NbGe2Sb [R3m] / GGA-PBEsol / formation energy per atom 0.1 eV/atom
InGaO3 [C2/m] / AM05 / calculated band gap 1.5 eV; vs measured: band gap = 3.3 eV (β-Ga2O3 type, approximate)
HgIn [R-3m], -2.4% biaxial strain in the (0001) plane / r²SCAN / DOS near E_F (about ±0.2 eV) 0.384 states/eV per atom / average electron speed at the Fermi level 13.38 10⁵ m/s
4H-GaSe, +2.4% biaxial strain in the (0001) plane / HSE06@PBE / calculated lowest direct bandgap 0.949 eV; vs measured: GaSe (P63mc): band gap = 2.3 eV (film, 3 layers, 77 K, scanning tunnelling spectroscopy)
rocksalt BaTe, +2.4% uniaxial strain along [001] / GW (G₀W₀@PBE) / calculated lowest direct bandgap 2.883 eV
GaB5N6 [P-62m], -0.8% biaxial strain in the (11-20) plane / SevenNet-0+D3(BJ) (machine-learned potential) (remark: doubtful: it relaxed to a cell whose proportions differ from the given one's by over 8%) / volume 10 Å^3/atom
W2Mo2S7Se [P3m1], -1% biaxial strain in the (0001) plane / HSE06@PBE / calculated lowest direct bandgap 2.209 eV
rock-salt ScN [Fm-3m], +3.38% shear strain between [110] and [001] / r²SCAN (remark: without LO-TO splitting) / highest optical phonon frequency at Γ 307 cm-1; vs measured: ScN (Fm-3m): highest zone-centre phonon = 340.7 cm⁻¹ (film, spectroscopic ellipsometry)
BaSrHf2O6 [I-42m] / SevenNet-0 (machine-learned potential) / formation energy per atom -3.4 eV/atom
In3Ga5TeSe7 [Cm], +2.4% biaxial strain in the (100) plane / MACE-MPA-0+D3(BJ) (machine-learned potential) / volume 28 Å^3/atom
TaVSn2S6TeSe [P3m1] / rVV10 / volume 23 Å^3/atom
Mo4HgPb [C2/m], at 12 GPa / GGA-PBEsol / maximum distance from Hg to its first-shell neighbors 3.273 angstrom / relative change in volume ΔV/V_0 -5.573 %
B2S2Te [I41md] / PET-OMat-S (machine-learned potential) (remark: without LO-TO splitting) / highest optical phonon frequency at Γ 747 cm-1
KBiZr2O6 [P4/mmm] / GGA-PBEsol (remark: doubtful) / harmonic mean of the directional hole effective masses 1.701 mₑ
CdCu2O3 [Cm] / GGA-PBE / mean bond length between the Cu site and its 4 nearest neighbours 1.989 angstrom
CdZnTe2 [Cm], -3% biaxial strain in the (001) plane / optB88-vdW / effective mass of electrons 0.07 mₑ
Nb3W3Zn4 [Amm2], -2.4% biaxial strain in the (010) plane / GGA-PBE / calculated band gap 0.0 eV
TiSiC2 [P3m1], on the lattice of HfSiC2 / PW91 / calculated band gap 1.0 eV
SnSi2Ge3 [I-4m2], +1.5% biaxial strain in the (001) plane / GGA-PBEsol / volume 24 Å^3/atom
WMoN2 [P3m1], +1% biaxial strain in the (0001) plane / SevenNet-0 (machine-learned potential) / volume 10 Å^3/atom
MgZn3O4 [P3m1], +1.5% biaxial strain in the (0001) plane / rigid-ion Morse (force field) / volume 12 Å^3/atom
PtPb2 [I4/mcm] / GGA-PBEsol / DOS near E_F (about ±0.2 eV) 0.543 states/eV per atom
SiC [P-6m2] / rSCAN (remark: doubtful: it includes the strain energy of another functional's geometry) / energy difference ΔE with respect to the R3m phase 1474 meV/atom
MnCoNi2 [Pmmm], +1% uniaxial strain along [100] / MEAM (force field) / E_strained − E_unstrained 0.699 meV/atom / uniaxial stress (+ tensile, − compressive) 1.949 GPa